Compound, Symmetry, System, Theory, Result, measured
C4H12Si, Pnma, -, r²SCAN+rVV10, calculated smallest direct gap 6.221 eV, -
LiSr₂AuO₄, #123, -, evGW@r²SCAN, calculated smallest direct gap 3.864 eV, -
MgCd₄Se₂Te₃, #160, -, DFT (PBEsol), calculated smallest direct gap 0.343 eV, -
Cs₃MoO₃H₃, #146, -, r2SCAN meta-GGA, calculated smallest direct gap 3.329 eV, -
BaSCl, #12, -, GLLB-SC, calculated smallest direct gap 4.356 eV, -
BaLaAgS₃, #63, -, HSE06 hybrid DFT, calculated smallest direct gap 2.974 eV, -
BaSiAs₂O₈, #12, -, r2SCAN meta-GGA, calculated smallest direct gap 4.365 eV, -
CdCN2, R-3m, -0.8% biaxial strain in the (0001) plane, ωB97X, calculated smallest direct gap 8.410 eV, -
C₅BCl₂MnO₅, #43, -, r²SCAN0, calculated smallest direct gap 6.113 eV, -
BaSe2S, P-421m, -, r²SCAN+D4, calculated smallest direct gap 1.401 eV, -
Cs3SbO4, Imm2, on the lattice of Cs3BiO4, BEEF-vdW, calculated smallest direct gap 2.557 eV, -
PbCd₂SeTe₂, #156, under 1 GPa, LC-ωPBE, calculated smallest direct gap 5.477 eV, -
Ba₃Mg₂Cu₂Bi₄, #164, -1% biaxial strain parallel to (0001), HSE06 hybrid DFT, calculated smallest direct gap 0.550 eV, -
SrPbHf2O6, Imm2, +0.75% biaxial strain in the (100) plane, DFT (PBEsol), calculated smallest direct gap 3.565 eV, -
Cd₆S₂Se₃Te, #8, +1.6% biaxial strain parallel to (001), PBE0-1/3, calculated smallest direct gap 2.474 eV, -
PbBi₂HfO₆, #146, -, HSE06 hybrid DFT, calculated smallest direct gap 3.574 eV; median energy of the optical transitions 7.375 eV, -
magnesium boronitride, #123, [001] axis strained uniaxially by +0.5%, evGW0@r²SCAN, calculated smallest direct gap 2.246 eV, -
orthorhombic inverse perovskite Ca₃SiO, #62, under 4.5 GPa, HSE06 hybrid DFT, calculated smallest direct gap 0.496 eV, "Ca3SiO (Pnma) at ambient pressure: band gap = 0.87 eV (powder, diffuse reflectance)"
ZrTeSe4, C2/m, -3% biaxial strain in the (100) plane, rev-vdW-DF2, calculated smallest direct gap 0.419 eV, -
Au₂CdPbS₄, #31, -, r2SCAN meta-GGA, calculated smallest direct gap 0.599 eV, -
Sr₂SeI₂, #166, in the unit cell of Sr₂TeI₂, PBEsol+D3(BJ), calculated smallest direct gap 3.176 eV, -
Rb₄In₄As₃P, #1, -, r2SCAN meta-GGA, calculated smallest direct gap 0.975 eV, -
tetragonal strontium zirconium oxide, -, under 12 GPa, HSE06 hybrid DFT, calculated smallest direct gap 5.529 eV, -
beta-Y2NCl3, C2/m, -1.2% uniaxial strain along [010], HSE06 hybrid DFT, calculated smallest direct gap 3.748 eV, -